Q: What does RPBE give for the (110) face of half-Heusler MgAuSn (slab: large)?
A: The H adsorption energy (RPBE) is 0.108 eV.

Q: What does r2SCAN meta-GGA give for the (10-11) surface of Ni4Sb3Te5 in R3 (remark: on the Te side of (10−11), next to Ni and Te)?
A: The r2SCAN dissociative adsorption energy of H₂ (adjacent fragments) is 0.58 eV.

Task: estimate the r2SCAN meta-GGA result for Hf2PtCu in P21/m.
Answer: heat of formation -0.7 eV atom⁻¹

Q: What does r²SCAN+rVV10 give for ErCuSb₂ in P4/nmm?
A: The heat of formation is -0.7 eV atom⁻¹.

Task: estimate the r2SCAN meta-GGA result for NdIr2 in Fd-3m.
Answer: atomic volume 19 Å³/atom
In the lab, it shows a volume of 18.33 Å³/atom (diffraction).

Q: What does r2SCAN meta-GGA give for the (130) surface of Mo3N2 in Immm?
A: The surface energy per unit area is 1.7 J m⁻².

Q: What does r2SCAN meta-GGA give for SrZn₄O₅ in P3m1 (remark: or more)?
A: The maximum eigenvalue of the hole effective-mass tensor is 50 mₑ.

Q: What does r2SCAN meta-GGA give for Hf₂₄MnSi₁₅ in Imm2?
A: The compression modulus is 147 GPa.